r2SCAN predicts that rhombohedral manganese titanium fluoride (MnTiF6) (space group #148) has a formation energy of -3.4 eV/atom. r2SCAN predicts that NaYSSe (space group R3m) has an onset of strong absorption (10 per μm) of 3.330 eV, a reflectance at 589 nm of 18.67 %, a refractive index at 589 nm of 2.522, an extinction coefficient at 589 nm of 0.000, a refractive index at 193 nm of 2.260 and an extinction coefficient at 193 nm of 1.709. PET-MAD-S 1.6 (machine-learned potential) predicts that InGa5AsBi5 (space group P3m1) has a volume of 31 Å³/atom. PBEsol predicts that monoclinic lanthanum ruthenium tin silicide (LaRuSnSi) (space group #11) (on the lattice of LaRuGeSi) has a bulk modulus of 168 GPa. r2SCAN+rVV10 predicts that trigonal TiSn3S7Te (space group #156) (-1.2% uniaxial strain along [11-20]) (remark: doubtful: the average over energy may be far from the value at the Fermi level itself, and can even change the other way) has a density of states within about 0.4 eV of the Fermi level of 0.270 states/eV per atom. PBEsol predicts that orthorhombic Mg-La-Pt-Li compound Mg4La2PtLi (space group #38) (remark: without LO-TO splitting) has a highest zone-center phonon frequency of 353 cm-1. r2SCAN+D3(BJ) gives rhombohedral magnesium aluminum selenide (MgAl2Se4) (space group #166) a hole mass (harmonic mean over directions) of 0.795 m_e. PBEsol gives orthorhombic La-In compound LaIn2 (space group #65) a volume of 27 Å³/atom. r2SCAN+rVV10 gives trigonal ZrSnSe2Te2 (space group #164) (-3% biaxial strain in the (0001) plane) a density of states within about 0.2 eV of the Fermi level of 0.304 states/eV per atom. SevenNet-l3i5 (machine-learned potential) predicts that tetragonal Cu6PNbS8 (space group #115) has a volume of 22 Å³/atom. AM05 predicts that tetragonal Co-Al compound Co3Al4 (space group #139) has a net magnetic moment of 0.4 μB/atom. r2SCAN predicts that tetragonal iron nitride (FeN) (space group #139) has a volume of 9 Å³/atom. As measured, FeN (F-43m) has a volume of 9.99 Å³/atom (diffraction).